Simulation summary

r²SCAN+rVV10 predicts that the iron germanide Fe2Ge3 in P-4c2, tetragonal has a magnetic moment of 0.00 μB per atom. vdW-DF-cx gives the potassium vanadium oxide KV4O10 in Cmcm, orthorhombic a magnetic moment of 0.00 μB per atom. DFT (PBE) predicts that lawrencite (iron(II) chloride) in R-3m, rhombohedral (remark: in its own antiferromagnetic order) has a magnetic moment of 0.00 μB per atom. In experiments on FeCl2 (R-3m), the saturation moment per atom is 1.467 μB (single crystal, in a saturating field, 4.2 K, saturation magnetisation above the metamagnetic transition). optB88-vdW predicts that D03 Fe3Ga has a magnetic moment of 1.51 μB per atom. vdW-DF2 predicts that Ba2YCu3O7 (Y-123) in Pmmm, orthorhombic has a magnetic moment of 0.00 μB per atom. vdW-DF-cx predicts that D03 triiron aluminide has a magnetic moment of 1.47 μB per atom. In experiments on it, the saturation moment per atom is 1.3 μB. optB88-vdW predicts that CsCl-type RuZr has a magnetic moment of 0.00 μB per atom. revPBE+D3 gives L10 titanium aluminide a magnetic moment of 0.00 μB per atom. PBE+U gives Mn2O3 in Pbca a magnetic moment of 1.60 μB per atom. SCAN predicts that tenorite (copper(II) oxide) (remark: in its own antiferromagnetic order) has a magnetic moment of 0.00 μB per atom. RPBE gives MnNb2O6 (manganese niobate) in Pbcn, orthorhombic (remark: in its own antiferromagnetic order) a magnetic moment of 0.00 μB per atom. r²SCAN+D3 predicts that the gallium niobium sulfide GaNb4S8 in F-43m, cubic has a magnetic moment of 0.00 μB per atom. PBE0 predicts that Ba2CuO6Te in C2/m, monoclinic (remark: in its own antiferromagnetic order) has a magnetic moment of 0.00 μB per atom. BLYP predicts that Ni2Mo3O8 in P63mc (remark: in its own antiferromagnetic order) has a magnetic moment of 0.00 μB per atom. r2SCAN meta-GGA gives monoclinic tungsten dioxide a magnetic moment of 0.00 μB per atom. BEEF-vdW gives α-IrV in Cmmm, orthorhombic a magnetic moment of 0.00 μB per atom.